| compound | symmetry | case | method | remark | result | experimental value |
|---|---|---|---|---|---|---|
| Cu₂InO₄ | I4₁/a, tetragonal | - | DFT (PBEsol) | - | spin polarisation near the Fermi level 7.00 %; largest spin moment on one atom 0.066 μB | - |
| Al₄Co₅ | I4/mmm, tetragonal | at the lattice parameters of Fe₄Co₅ | r2SCAN meta-GGA | doubtful | spin polarisation near the Fermi level -45.56 % | - |
| FeIr3 | P63/mmc | - | r2SCAN meta-GGA | not the ground state | spin polarisation near the Fermi level 53.83 %; largest spin moment on one atom 3.146 μB | - |
| V₂Sn₃S₆Se₄ | P3m1, trigonal | +1% uniaxial strain parallel to [112̄0] | r2SCAN+D3(BJ) | - | spin polarisation near the Fermi level 64.68 %; largest spin moment on one atom 1.361 μB; energy relative to the unstrained cell -2.336 meV/atom; uniaxial stress, positive in tension -0.005 GPa | - |
| Mn₆NiBi₂ | P6̄2m, hexagonal | (101̄0)-plane biaxial strain: -1% | HSE06 hybrid DFT | doubtful | spin polarisation near the Fermi level 20.10 % | - |
| CrFe3S4 | P-43m | - | DFT (PBEsol) | - | spin polarisation near the Fermi level -8.21 %; largest spin moment on one atom 0.561 μB | - |
| MnBiO | R3̄m, rhombohedral | - | GAM | doubtful | spin polarisation near the Fermi level 6.12 % | - |
| CuIn4AlO8 | F-43m | - | DFT (PBEsol) | doubtful: the average over energy may be far from the value at the Fermi level itself, and can even change the other way | spin polarisation near the Fermi level -22.25 % | - |
| LuVF₆ | Fm3̄m, cubic | - | DFT (PBEsol) | - | spin polarisation near the Fermi level 100 %; largest spin moment on one atom 1.808 μB | - |
| Cs2VBr4I2 | I4/mmm | - | r2SCAN-L | - | spin polarisation near the Fermi level 90.75 %; largest spin moment on one atom 1.184 μB | - |
| TmMn₂Ge₂ | I4/mmm, tetragonal | (110)-plane biaxial strain: +3% | DFT (PBEsol) | - | spin polarisation near the Fermi level -79.14 %; largest spin moment on one atom 2.138 μB; energy relative to the unstrained cell 20.03 meV/atom; mean in-plane stress, positive in tension 6.197 GPa | unstrained TmMn2Ge2 (I4/mmm): ordered moment = 6.63 μB (polycrystal, for Tm, 2 K, neutron powder diffraction) |
| Sr₂RhCoN | P4/mmm, tetragonal | - | DFT (PBEsol) | - | spin polarisation near the Fermi level -68.72 %; shear modulus (Hill average) 35.66 GPa; Young's modulus (Hill average) 91.54 GPa; elastic constant C11 112.7 GPa; elastic constant C12 21.85 GPa; elastic constant C13 31.18 GPa | - |